{"compound": "GaBSb2", "space_group": "P-4m2", "method": "PBEsol", "remark": "without LO-TO splitting", "ω_max(Γ) [cm⁻¹]": 513}
{"compound": "Co2NiSn", "space_group": "F-43m", "method": "MACE-MPA-0 (machine-learned potential)", "V/N [Å³ per atom]": 13.1}
{"compound": "orthorhombic bismuth oxybromide", "space_group": "Pnma", "system": "+1.5% biaxial strain in the (001) plane", "method": "PBEsol", "static dielectric constant": 27.0}
{"compound": "cubic ordered In0.25Al0.75As", "space_group": "P-43m", "method": "GLLB-SC", "calculated bandgap [eV]": 2.14}
{"compound": "rhombohedral Zn6MgSe7", "space_group": "R3m", "system": "-0.8% biaxial strain in the (0001) plane", "method": "PET-MAD-S 1.6+D3(BJ) (machine-learned potential)", "E_strain [meV/atom]": 1.144, "mean in-plane stress σ_∥ (positive = tensile) [GPa]": -1.021}
{"compound": "TiSeTe", "system": "sheet, on the lattice of MoSeTe", "method": "PBEsol", "remark": "doubtful", "work function Φ [eV]": 4.77}
{"compound": "trigonal ordered Hf0.5Zr0.5Cr2N3", "space_group": "P3m1", "method": "PBE", "V/N [Å³ per atom]": 10.0}
{"compound": "trigonal InSc2BN4", "space_group": "P3m1", "method": "PBE", "formation energy from the elements [eV/atom]": -0.66}
{"compound": "NiCu2Zn", "space_group": "P4/mmm", "method": "CHGNet 0.3.0 (machine-learned potential)", "V/N [Å³ per atom]": 12.0, "measured": "volume = 12.01 Å³/atom (diffraction)"}
{"compound": "tetragonal perovskite lead titanate", "method": "r2SCAN", "V/N [Å³ per atom]": 13.2, "measured": "volume = 12.68 Å³/atom (298 K, diffraction)"}
{"compound": "Ag2AuAl", "space_group": "P3m1", "system": "at 2.5 GPa", "method": "r2SCAN", "remark": "doubtful", "average electron speed at the Fermi level [10⁵ m/s]": 11.63}
{"compound": "HfTiO4", "space_group": "Pmmm", "method": "PBEsol", "calculated direct band gap [eV]": 1.942}
{"compound": "tetragonal copper cadmium germanium selenide", "system": "-3.6% biaxial strain in the (001) plane, other dimensions held", "method": "PBEsol0", "calculated bandgap [eV]": 1.42, "measured": "unstrained Cu2CdGeSe4 (α, stannite type, I-42m): band gap = 1.2 eV"}
{"compound": "rhombohedral ordered In0.5Ga0.5P0.5Sb0.5", "space_group": "R3m", "method": "SevenNet-l3i5 (machine-learned potential)", "V/N [Å³ per atom]": 28.2}
{"compound": "MoReS4", "space_group": "C2/m", "system": "-2% uniaxial strain along [001]", "method": "r2SCAN+D3(BJ)", "electronic density of states near the Fermi level (within about 0.4 eV) [states/eV per atom]": 0.419, "E_strain [meV/atom]": 3.422, "uniaxial stress σ (positive in tension) [GPa]": -3.111}
{"compound": "L12 AuAg3", "space_group": "Pm-3m", "method": "PBE+D3(BJ)", "electronic density of states near the Fermi level (within about 0.2 eV) [states/eV per atom]": 0.258}